Simulation summary

osmium silver sulfide (OsAgS3) (space group R3c), +2% (0001) biaxial strain, out-of-plane dimension fixed
functional: PBE
electronic density of states near the Fermi level (within about 0.2 eV): 0.752 states/eV per atom
strain energy: 11.33 meV atom⁻¹
mean biaxial stress (tension positive): 4.753 GPa

zirconium tungsten nitride (ZrWN2) (space group P4/mmm), under 3 GPa pressure
functional: LAK
electronic density of states near the Fermi level (within about 0.2 eV): 0.476 states/eV per atom
Fermi-surface average of v_F: 6.295 10⁵ m/s

δ-TiN
functional: PW91
electronic density of states near the Fermi level (within about 0.2 eV): 0.424 states/eV per atom
Fermi-surface average of v_F: 7.031 10⁵ m/s

Bi-I, [1-100] axis strained uniaxially by +1.5%
functional: r2SCAN
remark: doubtful
electronic density of states near the Fermi level (within about 0.2 eV): 0.046 states/eV per atom

β-MnO2 (space group P42/mnm), -1% uniaxial strain along [001]
functional: revPBE
electronic density of states near the Fermi level (within about 0.2 eV): 0.197 states/eV per atom
largest single-site spin moment (m_max): 2.400 μB
measured: unstrained MnO2 (rutile, P42/mnm): ordered moment = 2.34 μB (for Mn, neutron scattering)

ordered In0.5Al0.5As0.5Sb0.5 (space group R3m), lattice parameters set to GaAlAsSb values
functional: PBE
remark: doubtful
electronic density of states near the Fermi level (within about 0.2 eV): 0.045 states/eV per atom

In2S2Te (space group I4/mmm)
functional: r2SCAN+D3(BJ)
electronic density of states near the Fermi level (within about 0.2 eV): 0.739 states/eV per atom

Ga3SbBi2 (space group P3m1), lattice parameters set to In3SbBi2 values
functional: PBE
electronic density of states near the Fermi level (within about 0.2 eV): 0.164 states/eV per atom

CuVSSe (space group Pmm2)
functional: WC
electronic density of states near the Fermi level (within about 0.2 eV): 0.397 states/eV per atom
Fermi-surface average of v_F: 2.552 10⁵ m/s
spin polarization P close to the Fermi level: 99.57 %
largest single-site spin moment (m_max): 1.762 μB

Zr-Ni-In compound Zr2Ni2In (space group P4/mbm)
functional: LDA
electronic density of states near the Fermi level (within about 0.2 eV): 0.619 states/eV per atom

CoAl2 (space group P-3m1), at 8 GPa
functional: LDA
electronic density of states near the Fermi level (within about 0.2 eV): 0.649 states/eV per atom
largest single-site spin moment (m_max): 0.073 μB

Ag-Cu-Al compound Ag2Cu3Al3 (space group C2/m), under 6 GPa pressure
functional: WC
electronic density of states near the Fermi level (within about 0.2 eV): 0.221 states/eV per atom

Zr-Mo-Ga-Sn compound Zr3Mo3GaSn (space group R3), +2.25% [1-100] uniaxial strain, lateral dimensions fixed
functional: PBEsol
electronic density of states near the Fermi level (within about 0.2 eV): 1.079 states/eV per atom
strain energy: 5.132 meV atom⁻¹
σ (uniaxial, tension positive): 4.601 GPa

ZrTiCN (space group P4/mmm)
functional: PBEsol
electronic density of states near the Fermi level (within about 0.2 eV): 0.294 states/eV per atom
Fermi-surface average of v_F: 6.687 10⁵ m/s
Hill shear modulus: 185.0 GPa
Hill-averaged Young's modulus: 449.5 GPa
elastic tensor component C11: 522.9 GPa
elastic tensor component C12: 183.6 GPa
measured: ZrTiCN (alloy, Fm-3m): Young's modulus = 430 GPa (sound velocity)

Mn-Co-Sn compound MnCoSn (space group P6_3/mmc)
functional: PBEsol
electronic density of states near the Fermi level (within about 0.2 eV): 0.758 states/eV per atom
spin polarization P close to the Fermi level: -16.89 %
largest single-site spin moment (m_max): 2.817 μB

lanthanum rhodium silicide (LaRhSi3) (space group I4mm)
functional: rSCAN
electronic density of states near the Fermi level (within about 0.2 eV): 0.333 states/eV per atom

zirconium copper germanide (Zr3Cu4Ge2) (space group P-62m), [1-100] axis strained uniaxially by +2%
functional: WC
electronic density of states near the Fermi level (within about 0.2 eV): 0.385 states/eV per atom

Ti (space group Fm-3m)
functional: PBEsol
electronic density of states near the Fermi level (within about 0.2 eV): 1.647 states/eV per atom
Fermi-surface average of v_F: 3.562 10⁵ m/s
Hill shear modulus: 37.15 GPa
Hill-averaged Young's modulus: 100.8 GPa
elastic tensor component C11: 141.9 GPa
elastic tensor component C12: 104.2 GPa
measured: Ti (alpha, hcp, P63/mmc): shear modulus = 44 GPa (commercially pure); Ti (α (hcp), P63/mmc): Young's modulus = 107 GPa (298 K)

Ti-W compound Ti2W3 (space group C2/m)
functional: PBEsol
electronic density of states near the Fermi level (within about 0.2 eV): 1.102 states/eV per atom

cadmium copper oxide (CdCu2O3) (space group I-4m2)
functional: PBE
electronic density of states near the Fermi level (within about 0.2 eV): 0.424 states/eV per atom
spin polarization P close to the Fermi level: -41.15 %
largest single-site spin moment (m_max): 0.574 μB

LaTi2SbO6 (space group Cm), under 4 GPa pressure
functional: PBEsol
electronic density of states near the Fermi level (within about 0.2 eV): 0.134 states/eV per atom

WS2, sheet
functional: LDA
electronic density of states near the Fermi level (within about 0.2 eV): 0.424 states/eV per atom

ordered Ta0.75Nb0.25C (space group Pmmm), [001] axis strained uniaxially by +1.5%
functional: LDA
remark: doubtful: the k-mesh, or the interpolation on it, may be too coarse
electronic density of states near the Fermi level (within about 0.2 eV): 0.322 states/eV per atom

Yb (space group Fm-3m)
functional: PBE
remark: doubtful
electronic density of states near the Fermi level (within about 0.2 eV): 2.578 states/eV per atom
Fermi-surface average of v_F: 1.178 10⁵ m/s
energy relative to bcc: 17.40 meV atom⁻¹